{"formula": "tetragonal RbAgH2 (rubidium silver hydride)", "sg": "No. 122", "xc": "r²SCAN", "density [g/cm³]": 4.64, "cohesive energy [eV/atom]": 2.19}
{"formula": "chalcopyrite-type CuPN2", "xc": "r²SCAN+rVV10", "formation energy [eV/atom]": -0.33}
{"formula": "orthorhombic ThCoSn intermetallic", "sg": "No. 62", "xc": "r²SCAN", "density [g/cm³]": 10.21, "energy above competing phases [meV/atom]": 36, "cohesive energy [eV/atom]": 5.04, "states at Fermi level [per eV per atom]": 0.17}
{"formula": "Nd3Sc4Mg13", "sg": "P4mm", "xc": "r²SCAN", "volume [Å³/atom]": 24.8}
{"formula": "half-Heusler LiMgP", "xc": "HSE06", "calculated least direct gap [eV]": 3.32}
{"formula": "tetragonal BaLa2PtO5 (barium lanthanum platinum oxide)", "sg": "No. 127", "lab value": "volume 15.73 Å³/atom (diffraction)", "xc": "r²SCAN", "volume [Å³/atom]": 15.8}
{"formula": "orthorhombic LaIrSi2 (lanthanum iridium silicide)", "sg": "No. 63", "case": "(001) surface", "xc": "learned potential, on a structure that it relaxed and DFT didn't", "adsorption energy of H by a learned potential, which relaxed the structure [eV]": -0.59, "adsorption energy of CH3 by a learned potential, which relaxed the structure [eV]": 0.08, "adsorption energy of H less that of CH3 by a learned potential, which relaxed the structure [eV]": -0.67}
{"formula": "Si: silicon with 3 B and 1 Ga added, and 3 Si removed, in charge state −1, structure ed2cf4", "xc": "PBEsol", "energy from the start [eV]": -0.98}
{"formula": "monoclinic CaScO2Cl", "sg": "No. 12", "xc": "r²SCAN", "calculated band gap [eV]": 5.41}
{"formula": "NaIrS2", "sg": "R-3m", "xc": "HSE06", "calculated band gap [eV]": 2.17}
{"formula": "tetragonal Rh3SnB (rhodium tin boride)", "sg": "No. 127", "xc": "r²SCAN", "volume [Å³/atom]": 13.9}
{"formula": "orthorhombic AlSbO4", "sg": "No. 65", "xc": "HSE06", "calculated least direct gap [eV]": 3.82}
{"formula": "rhombohedral ordered Mg0.5Zn0.5O", "sg": "No. 166", "xc": "r²SCAN", "volume [Å³/atom]": 9.5}
{"formula": "rhombohedral TlLaI (thallium lanthanum iodide)", "sg": "No. 166", "xc": "r²SCAN", "density [g/cm³]": 6.73, "energy above competing phases [meV/atom]": -29, "cohesive energy [eV/atom]": 3.55}
{"formula": "CsCl-type YbPd", "xc": "r²SCAN+rVV10", "density [g/cm³]": 11.38, "states at Fermi level [per eV per atom]": 2.39}
{"formula": "orthorhombic KAgCa2Cl6 (potassium silver calcium chloride)", "sg": "No. 63", "xc": "r²SCAN+rVV10", "formation energy [eV/atom]": -2.27}